Calculated properties

[DFT (LDA)] BaCl2HgO2Sn (space group Cm, monoclinic), cell parameters taken from SnPbHgO2Cl2: computed band gap = 2.19 eV
[PET-MAD-S 1.6 (machine-learned potential)] LaCuO2 (space group P63/mmc), +1% biaxial strain in the (0001) plane: V/N = 18.1 A^3/atom [experiment: unstrained LaCuO2 (R-3m): volume = 18.10 Å³/atom (diffraction)]
[DFT (r2SCAN)] InO2SY (space group P4mm, tetragonal) (remark: doubtful): m_h* (harmonic average over directions) = 0.758 m₀
[PET-OMAD-S (machine-learned potential)] Au4HfZn3 (space group P4/mmm, tetragonal) (remark: without LO-TO splitting): highest-frequency Γ mode without LO–TO splitting = 164 cm⁻¹
[DFT (r2SCAN)] Ni5Ti (space group Cmmm, orthorhombic): mass per unit volume = 8.534 g/cm^3, nearest-neighbor distance averaged over all atoms = 2.472 Å, cell length a = 3.528 Å, lattice parameter b = 10.57 Å, c-axis lattice parameter = 3.562 Å, average distance from the Ni site to its 12 nearest neighbors = 2.500 Å
[CHGNet 0.3.0 (machine-learned potential)] AgAu2Zn (space group Fm-3m, cubic), 16 GPa: lowest Γ-point phonon frequency excluding acoustic modes (imaginary reported as negative) = 90.73 cm⁻¹
[hybrid DFT (HSE06)] Al4CuRh2 (space group P4/mmm, tetragonal) (remark: doubtful): average DOS within approximately ±0.2 eV of the Fermi level = 0.344 states/eV per atom
[optB88-vdW] RbPtO6Cl (space group P312), -1% uniaxial strain along [0001]: E_strained − E_unstrained = 0.294 meV atom⁻¹, σ_uniaxial (tensile > 0) = -0.633 GPa
[hybrid DFT (HSE06)] NiPdSb (space group F-43m, cubic) (remark: without LO-TO splitting): highest-frequency Γ mode without LO–TO splitting = 248 cm⁻¹
[DFT (PBEsol)] SrCaNI (space group P-3m1): ΔE_f = -1.29 eV per atom
[DFT (LDA)] NbTaVW (space group F-43m, cubic): V/N = 15.5 A^3/atom
[HISS] LaO3Sb (space group R3m, rhombohedral): electron effective mass = 0.70 m₀
[MACE-MPA-0+D3(BJ) (machine-learned potential)] OPb2SSr6 (space group Fm-3m, cubic): ΔE_f = -1.32 eV per atom
[rVV10] O5SeY2 (space group Aem2, orthorhombic): lowest Γ-point phonon frequency excluding acoustic modes (imaginary reported as negative) = -88.14 cm⁻¹
[DFT (r2SCAN)] HfNbSn (space group I4mm, tetragonal): average DOS within approximately ±0.2 eV of the Fermi level = 0.932 states/eV per atom, mean carrier speed at the Fermi energy = 2.499 10⁵ m/s, direction-averaged Drude plasma frequency = 3.098 eV, intraband plasma frequency ω_p (E ∥ ab) = 2.842 eV, ħω_p,c = 3.556 eV, (ρλ)_avg over directions = 14.16 10⁻¹⁶ Ω m²
[DFT (r2SCAN)] CuAsO4 (space group I-4): cell length a = 5.635 Å, c-axis lattice parameter = 4.841 Å, mass per unit volume = 4.373 g/cm^3, nearest-neighbor distance averaged over all atoms = 1.730 Å